D019 Ti3In (P63/mmc), (0001) surface, 4.7 Å film by GGA-PBE → calculated band gap 0.0 eV
In2 Sr1, (10-10) surface slab, t ≈ 9 Å, outermost In atoms replaced with Bi by GGA-PBEsol → work function 4.1 eV
LaZnSbO (P4/nmm), (100) surface, 6.4 Å film by PET-MAD-S 1.6 (machine-learned potential) → surface energy 0.8 J/m²
InGa3AlP5 (R3m), (11-20) surface, 7.8 Å film by PET-OMat-S (machine-learned potential) → surface energy 0.7 J/m²
Ni1 Ru1 Si4 (P4/mmm) by PET-OMat-S (machine-learned potential) → volume 14 Å³ per atom
Mg2La12InPb (P1) by GGA-PBE → calculated band gap 0.0 eV
Bi1 I1 Te1 (P63mc), freestanding sheet, number of layers: 1 by PBE+D3(BJ) → cleavage energy 0.3 J/m²
Fe1 Ni1 Pt2 (R3m) by GGA-PBEsol → net magnetic moment 1.0 μB per atom
Bi4 S3 Se3, freestanding sheet by LDA → ionization potential 5.6 eV
LaLuO3 (P21/m), (010) surface, 7.5 Å film by GGA-PBEsol (remark: doubtful: the cells may differ in a second way, such as a distortion that only some of them made, so their differences needn't come from the stated change) → ionization potential 4.2 eV
Si4Ge3Sn (P3m1), Sb substituting for Si (next to 4 Si), 1 in 16 by GGA-PBEsol → calculated gap between filled and empty levels 0.000 eV
Al1 In2 N8 Sc4 Y1 (C2/m) by r²SCAN → mean distance from Y to its 6 nearest neighbours 2.330 Å, mean distance from Al to its 6 nearest neighbours 2.224 Å
Br2 Ge1 La2 (R-3m), freestanding sheet, 3-layer by r2SCAN+D3(BJ) → calculated smallest direct gap 0.692 eV
N2 Ta1 W1(100) (Imm2), 7.2 Å thick film by r²SCAN → surface energy 2.5 J/m²
Mg1 O6 Zn5 (Cm), neutral V_Zn (site 2 of 5), simulation box of 36 atoms by PW91 (remark: doubtful: the moment doesn't fit the electron count, so bands are partly filled on this k-mesh) → net spin moment of the cell 1.837 μB, largest spin moment on one atom 0.295 μB
Hf1 Se4 Zr1(010) (P21/m), 4.0 Å thick film by GGA-PBE → electron affinity 4.4 eV
NiAs-type SnCu, Co_Cu, 1-in-16 replacement by GGA-PBE (remark: doubtful: it includes the strain energy of another functional's geometry) → substitution energy 0.2 eV
B2 In1 N3 (R-3c), freestanding sheet, number of layers: 1 by PBE+D2 → ionization potential 5.2 eV
Mo1 Te4 Zr1 (P21/m) by rVV10 → lattice constant a 6.623 Å, lattice constant b 3.746 Å, lattice constant c 14.10 Å, density 6.707 g/cm³, mean distance to the nearest neighbour 2.845 Å, β of the conventional cell 99.08 °
Mn1 Ni2 P2 Sc1(010) (Pmc21), 6.9 Å thick film by r²SCAN → density of states within about 0.2 eV of the Fermi level 0.578 states/eV per atom, spin polarisation near the Fermi level -7.49 %, largest spin moment on one atom 3.439 μB
Hf2 O16 Si4 Sn1 Zr1 (P-4m2) by r²SCAN → hole mass (harmonic mean over directions) 2.304 m_e
Au2 Ba1 Ga3 (P-3m1) by GGA-PBEsol (remark: doubtful: the cell and its end members may not have kept one structure) → energy of mixing from BaGa5 and BaAu5 in the P6/mmm structure -154.9 meV/atom
K2Se3 (Cmc21), (110) surface, 6.0 Å film by LDA → calculated band gap 1.3 eV
Ni1 Pt1 (C2/m) by CHGNet 0.3.0 (machine-learned potential) → volume 13 Å³ per atom
Ca1 Ni2 Si2(100) (I4/mmm), 3.9 Å thick film by MACE-MPA-0 (machine-learned potential) → surface energy 1.2 J/m²
As1 Ga2 In1 Sb2 (P3m1), Sn_Sb (next to 1 Ga and 3 In), 1-in-8 replacement by GGA-PBEsol → substitution energy 0.4 eV
Ca1 S1 (R-3m), P_S, 1-in-16 doping, with +1.2% equibiaxial strain parallel to (111) by GGA-PBE → lattice constant a 4.086 Å, lattice constant c 9.812 Å, mean distance from the doped site to its 6 nearest neighbours 2.906 Å, change in volume per atom -0.150 %
Al1 O3 Sc1 (R32) by GGA-PBE (remark: doubtful) → mean electron effective mass 1.89 electron masses
WMo (Cmmm), (010) surface, 6.7 Å film by GGA-PBE → surface energy 3.2 J/m²
Co2 Fe1 Pt1 (C2/m) by LDA → net magnetic moment 1.5 μB per atom
hexagonal ZnTe(10-10) (P63mc), 7.4 Å thick film by HSE06@PBE → calculated band gap 2.6 eV [observed: ZnTe (P63mc): band gap 2.3 eV (nanostructure, micro-photoluminescence of single nanowires at room temperature)]
wurtzite SiC(10-10), film thickness: 8.0 Å, termination: H by LDA → ionization potential 4.9 eV